First-principles data

Formula & Symmetry & Case & Method & Remark & Result & experiment \\
\hline
GeSe & - & atomically thin sheet, +2% biaxial strain in its plane & PW91 & - & ionization energy 4.99 eV & - \\
Li3NbO4 & Pnma & - & GGA-PBEsol & - & volume per atom 11.6 Å3/atom & Li3NbO4 (C2/m): volume 9.48 Å³/atom (300 K, diffraction) \\
Zn5S2Se2Te & R3m & +2.4% biaxial strain in the (10-10) plane & PET-MAD-S 1.6 (machine-learned potential) & - & volume per atom 23.2 Å3/atom & - \\
In3AlGa2N6 & P31m & +1.5% uniaxial strain along [0001] & GGA-PBE & - & me* 0.09 m_0 & - \\
AuAg & P-6m2 & - & r²SCAN & - & DOS at the Fermi level 0.288 states/eV per atom; average Fermi velocity 13.10 10⁵ m/s & - \\
TiMoSe4 & P-6m2 & - & GFN1-xTB (tight binding) & doubtful: it relaxed to a cell whose proportions differ from the given one's by over 8% & volume per atom 19.8 Å3/atom & - \\
CoCuAl & F-43m & +1.5% biaxial strain in the (111) plane & MACE-MPA-0 (machine-learned potential) & - & volume per atom 14.3 Å3/atom & - \\
K4CdP2 & R-3m & -0.8% uniaxial strain along [11-20] & r²SCAN & doubtful & direction-averaged optical dielectric constant 4.459; directionally averaged long-wavelength refractive index 2.112 & - \\
Mg6ZnO7 & R-3m & +0.8% uniaxial strain along [0001] & rigid-ion Morse (force field) & - & volume per atom 9.5 Å3/atom & - \\
WMoSe6 & P4/mmm & - & revTPSS & doubtful: it includes the strain energy of another functional's geometry & E_f 0.24 eV atom⁻¹ & - \\
GeBiGaS4 & I-4m2 & - & GGA-PBE & - & volume per atom 22.4 Å3/atom & - \\
zinc-blende SiGe & - & -0.5% biaxial strain in the (001) plane & GGA-PBEsol & without LO-TO splitting & highest-frequency Γ mode without LO–TO splitting 410 1/cm & Si0.5Ge0.5 (diamond-type random alloy, Fd-3m): highest zone-centre phonon 490 cm⁻¹ (film, 300 K, Raman scattering) \\
CaFe2O4 & Cmcm & -1% uniaxial strain along [001] & GGA-PBEsol & - & lattice parameter along the a axis 3.068 Å; lattice parameter b 9.567 Å; c lattice constant 9.635 Å; mass density 5.067 g/cm^3; mean nearest-neighbor separation 1.976 Å; shortest O nearest-neighbour distance 1.877 Å & unstrained CaFe2O4 (Pnma): density 4.81 g/cm³ \\
SnSi5 & Imm2 & at 0.5 GPa & PBE0@PBE & - & calculated E_gap 1.48 eV & - \\
CoNi2Cu & C2/m & +2% biaxial strain in the (001) plane & EAM (force field) & - & volume per atom 11.4 Å3/atom & - \\
Sr2HfMnO6 & P4/mmm & +2.4% biaxial strain in the (001) plane & GGA-PBEsol & not the ground state & volume per atom 12.9 Å3/atom & - \\